[r2SCAN meta-GGA] V3B4 (Immm, #71): zero point swelling = 0.85 % of volume, volume at 300 K = 8.53 Å³/atom, density at 300 K = 5.45 g/cm³, static bulk modulus = 289 GPa, bulk modulus at 0 K = 281 GPa, bulk modulus at 300 K = 279 GPa; vs experiment: volume = 8.52 Å³/atom (diffraction), density = 5.43 g/cm³ (orthorhombic, theoretical (X-ray) density)
[r2SCAN meta-GGA] Cu3Al (Pmmn, #59): zero point swelling = 0.63 % of volume, volume at 300 K = 12.22 Å³/atom, density at 300 K = 7.39 g/cm³, static bulk modulus = 151 GPa, bulk modulus at 0 K = 148 GPa, bulk modulus at 300 K = 142 GPa
[r2SCAN meta-GGA] Zr5NiSb3 (P63/mcm, #193): zero point swelling = 0.33 % of volume, volume at 300 K = 20.85 Å³/atom, density at 300 K = 7.79 g/cm³, static bulk modulus = 123 GPa, bulk modulus at 0 K = 121 GPa, bulk modulus at 300 K = 118 GPa
[r2SCAN meta-GGA] NiPdGe (P4/nmm, #129): zero point swelling = 0.45 % of volume, volume at 300 K = 13.66 Å³/atom, density at 300 K = 9.63 g/cm³, static bulk modulus = 175 GPa, bulk modulus at 0 K = 171 GPa, bulk modulus at 300 K = 165 GPa; vs experiment: density = 9.74 g/cm³ (PbFCl type, X-ray density, X-ray diffraction)